Computed values

Crystal; Space group; System; Theory; Remark; Result; expt.
VCo3; P63/mmc; -; HSE; -; mean atomic volume 10.3 A^3/atom; VCo3 (P6/mmm): volume 11.21 Å³/atom (diffraction)
CoPt7; Fm-3m, no. 225; ferromagnetic (001) planes stacked antiferromagnetically; PBEsol+SOC; doubtful; E − E(FM start) 41.02 meV per Co atom; -